Calculations on V8Ru [I4/mmm] with MACE-MPA-0 (machine-learned potential) (remark: without LO-TO splitting) yield a top optical phonon of 297 cm-1.
With DFT-r2SCAN, we obtain for orthorhombic SnCdKRb [Amm2] a shear modulus (Hill average) of 7.69 GPa, a Young's modulus (Hill average) of 19.62 GPa, a Poisson's ratio (Hill average) of 0.276, a longitudinal speed of sound in a polycrystal of 2.592 km/s, a transverse speed of sound in a polycrystal of 1.442 km/s and an elastic Debye temperature of 139.9 K.
Calculations on neutral interstitial O in monoclinic Ag7Pt5 [Pm] (36-atom supercell, Pt-rich conditions) with TM (remark: doubtful: it includes the strain energy of another functional's geometry) yield a defect formation energy of 1.08 eV.
With SCAN, we obtain for a neutral C vacancy in trigonal Ta2CN [P-3m1] (32-atom simulation cell, with respect to the elemental phases) (remark: doubtful: it includes the strain energy of another functional's geometry) a defect formation energy of 1.56 eV.
With DD-RSH-CAM, we obtain for rhombohedral LaCsSTe [R3m] a theoretical widest gap near the Fermi level of 2.890 eV and a theoretical gap between filled and empty levels of 2.890 eV.
Calculations on Ga substituting for In in Au5In [P4/mmm] (1 in 4) with DFT-HSE06 yield a substitution energy of 0.16 eV.
Calculations on rhombohedral MgTe [R-3m] with r2SCAN+rVV10 yield a theoretical widest gap near the Fermi level of 2.459 eV and a theoretical gap between filled and empty levels of 2.459 eV. Measurements on MgTe (F-43m) find a band gap of 3.5 eV (quoted in the Experimental column of Table 1).
With DFT-HSE06, we obtain for Mn incorporated on the Sn sublattice in tetragonal SnSr2O4 [P4_2/ncm] (site fraction 1/4) (remark: doubtful: it includes the strain energy of another functional's geometry) a substitution energy of -0.02 eV.
Calculations on Au incorporated on the Mg sublattice (site 2 of 3) in monoclinic Zn2HgMg3S6 [Cm] (site fraction 1/9) with r2SCAN+D4 yield a theoretical widest gap near the Fermi level of 1.760 eV and a theoretical gap between filled and empty levels of 0.169 eV.
With PET-OMat-S (machine-learned potential), we obtain for rhombohedral Al2Ga2N3P [R3m] an energy of formation of -0.69 eV/atom.
With DFT-r2SCAN, we obtain for HfGeO4 [C2/c] a lattice constant a of 6.855 Å, a lattice constant b of 10.48 Å and a lattice constant c of 4.847 Å.
Calculations on neutral interstitial N in tetragonal Sn2Ti2Sc2O [I4/mmm] (35 atoms per supercell) with DFT-r2SCAN yield a largest shift of a host atom of 2.929 Å.
With DFT-HSE06, we obtain for the (100) surface of MgRu2Sn2 [P4/mbm] (3.7 Å film) (remark: doubtful) a density of states within about 0.2 eV of the Fermi level of 0.426 states/eV per atom.
With AM05, we obtain for a neutral Au vacancy (14-fold site) in rhombohedral SnCuAu4Mg2 [R-3m] (32-atom simulation cell, with respect to the elemental phases) (remark: doubtful: it includes the strain energy of another functional's geometry) a defect formation energy of 0.84 eV.
Calculations on monoclinic Sn2CdMgPb2Se6 [C2] with PET-MAD-S 1.6 (machine-learned potential) yield a volume of 26.4 Å³/atom.
Calculations on the (10-10) hexagonal AlGa2Zr6 surface [P-62m] (19.5 Å thick film) with r2SCAN+SOC yield a density of states within about 0.2 eV of the Fermi level of 1.250 states/eV per atom.